First-principles data

formula  symmetry  case  theory  result  expt.
ZnHgCdTe₃  Imm2, no. 44  -  DFT (PBE)  calculated lowest direct bandgap 0.303 eV  -
SnGeO₄  P2/c, no. 13  biaxially strained by -1% in the (001) plane  WC  calculated lowest direct bandgap 1.113 eV  -
Ge₃Si  P6̄m2, no. 187  -1% [0001] uniaxial strain  DFT (LDA)  calculated lowest direct bandgap 0.410 eV  -
BaZrPb2O7  Imma  -  DFT (PBEsol)  mean atomic volume 14.5 Å³ per atom  -
VW₂Ti₃N₆  Amm2, no. 38  under 2 GPa pressure  DFT (PBE)  unit cell dimension a 5.341 Å; b-axis length 2.878 Å; length of lattice vector c 14.94 Å; crystallographic density D_x 9.342 g/cm^3; nearest-neighbor distance averaged over all atoms 2.111 Å; shortest N–neighbor distance in the first coordination shell 2.091 Å  -
ZrS  P4/nmm  -2.25% biaxial strain in the (001) plane  DFT (r2SCAN)  electronic DOS in a window of about ±0.2 eV centered on the Fermi energy 0.663 states/eV per atom; average in-plane stress (σ_xx + σ_yy)/2 (tensile > 0) -5.065 GPa  -
Pd₂PtIrSi₄  Pm, no. 6  -  BLYP  calculated band gap 0.00 eV  -
Si₄Ge₂CSn  P3m1, no. 156  ordered P3m1 structure with 8% unlike-atom pairs  GFN1-xTB (tight binding)  electronic DOS in a window of about ±0.4 eV centered on the Fermi energy 0.207 states/eV per atom; energy relative to the P3m1 ordering with 31% unlike pairs -104.9 meV/atom  -
RhHfGe  P6̄2m, no. 189  +1% [0001] uniaxial strain  DFT (r2SCAN)  unit cell dimension a 6.545 Å; length of lattice vector c 3.953 Å; crystallographic density D_x 12.03 g/cm^3; nearest-neighbor distance averaged over all atoms 2.603 Å; shortest Hf–neighbor distance in the first coordination shell 2.775 Å; d_max from Hf to its first coordination shell 3.374 Å  unstrained RhHfGe (P-62m): a = 6.591, c = 3.882 Å (X-ray powder diffraction)
Ni4GeSi  R-3m  -  DFT (PBE)  formation energy per atom -0.25 eV/atom  -
cubic ZrO₂  Fm3̄m, no. 225  -  LAK  m_h* (harmonic average over directions) 0.723 m_e  -
B2NSb  P-6m2  -  DFT (LDA)  mean atomic volume 14.5 Å³ per atom  -
Zr2VSnSe8  P-3m1  -  vdW-DF-cx  net spin moment 0.09 Bohr magnetons per atom  -
FePtNi2  R-3m  -0.5% uniaxial strain along [0001]  DFT (PBEsol)  unit cell dimension a 2.610 Å; length of lattice vector c 24.51 Å; crystallographic density D_x 12.68 g/cm^3; nearest-neighbor distance averaged over all atoms 2.479 Å; shortest Ni–neighbor distance in the first coordination shell 2.436 Å; d_max from Ni to its first coordination shell 2.643 Å  -
Pb2SbNbO6  Amm2  -  DFT (PBE)  unit cell dimension a 7.995 Å; b-axis length 6.224 Å; crystallographic density D_x 6.347 g/cm^3; nearest-neighbor distance averaged over all atoms 2.007 Å  -
VTaN  P3m1, no. 156  lattice parameters set to TaNbN values  DFT (LDA)  electronic DOS in a window of about ±0.2 eV centered on the Fermi energy 0.538 states/eV per atom; average v_F 4.105 10⁵ m/s  -